DFT results

compound, symmetry, system, experimental value, functional, remark, computed smallest direct gap [eV]
ordered Al₀.₇₅Ga₀.₂₅N, #221, "+2.25% biaxial strain in the (001) plane, other dimensions held", "Al0.75Ga0.25N (alloy, wurtzite, P63mc): band gap = 5.25 eV (film, 300 K, deep-UV photoluminescence)", HSE06@PBE, -, 2.764
brookite TiO₂, -, -, "band gap = 3.2 eV (brookite, direct)", DFT (PBEsol), -, 2.312
ordered Hf₀.₂₅Ti₀.₇₅O₂, #21, "-3% biaxial strain in the (001) plane, other dimensions held", -, DFT (PBEsol), -, 2.250
alpha-quartz SiO₂, -, -, "SiO2 (P42/mnm): optical gap = 8.75 eV (single crystal, 290 K, optical absorption threshold)", WC, -, 6.221
HfTi₂SiO₈, #47, at 2.5 GPa, -, DFT (PBE), -, 1.252
RbCuO (rubidium copper oxide), #139, -, -, RPBE, -, 1.246
chalcopyrite AgInS₂, #122, -, band gap = 1.9 eV (chalcopyrite), HSE06 hybrid DFT, -, 0.968
CsLaCl4, R-3m, at 6 GPa, -, HSE06 hybrid DFT, -, 6.141
InAlPAs, #6, -, -, DFT-LDA, -, 0.963
Ga₃Al₂PAs₄, #160, +2% uniaxial strain along [0001], -, HSE06 hybrid DFT, -, 1.583
wurtzite SiGe, P63mc, "+3.6% biaxial strain in the (0001) plane, other dimensions held", -, HSE06 hybrid DFT, -, 0.502
NaCl-type CuCl, -, -, CuCl (F-43m): band gap = 3.4 eV (0 K), HSE06 hybrid DFT, -, 4.009
Hf₂Si₃C₅, #156, +3% biaxial strain in the (11-20) plane, -, HSE06@PBE, -, 1.858
ordered InSe₀.₇₅S₀.₂₅, #156, +1% uniaxial strain along [1-100], -, HSE06@PBE, -, 0.946
SrTiO₃ (strontium titanium oxide), #38, -2% biaxial strain in the (010) plane, "unstrained SrTiO3 (cubic perovskite, Pm-3m): smallest direct gap = 3.75 eV (Γ-Γ)", DFT (PBEsol), doubtful, 2.079
Sc₂AlInN₄ (scandium aluminum indium nitride), #74, at 6 GPa, -, DFT (PBEsol), -, 0.856
CaCd₂As₂ (calcium cadmium arsenide), #164, -1.5% biaxial strain in the (0001) plane, -, HSE06@PBE, -, 0.851
MgSnO₂ (magnesium tin oxide), #99, at 6 GPa, -, PBE0@PBE, -, 2.974
Pb5Sn2S5Se2, R3m, -, -, DFT (PBE), -, 0.161
Ge3Si3N8, Imm2, -, -, HSE06@PBE, -, 3.263
As2SiO5, Cmc21, -, -, DFT (PBE), doubtful, 3.452
ordered In₀.₈Al₀.₂P, #44, at 8 GPa, "In0.8Al0.2P (P63mc): band gap = 1.8 eV (nanostructure, 300 K, broad cathodoluminescence peak assigned to the shell)", AM05, -, 1.404
ordered Sn₀.₂Si₀.₈C, #156, +1.5% biaxial strain in the (11-20) plane, -, DFT (PBE), -, 2.144
TiSnS₄ (titanium tin sulfide), #119, -, -, PBE0, -, 2.035
Al₈C₄S₃O, #160, -, -, GLLB-SC, -, 1.536
chalcopyrite CuGaS₂, #122, -, band gap = 2.43 eV, PW91, -, 0.584
γ-CuI, #216, -2.25% biaxial strain in the (111) plane, unstrained CuI (F-43m): band gap = 2.95 eV (298 K), PBE0, -, 2.914
AlB₅N₆, #155, -, -, DFT (PBEsol), -, 3.747
zinc-blende MgO, -, -, "MgO (magnesia, Fm-3m): band gap = 7.8 eV", SCAN, -, 4.332
SnSiO4, Fmmm, at 6 GPa, -, HSE06@PBE, -, 4.559
vacancy-ordered double perovskite K₂TiCl₆, #225, -0.8% uniaxial strain along [110], -, DFT (PBEsol), -, 2.040
mazorite (Ba₃P₂O₈), -, -, -, DFT-LDA, -, 5.395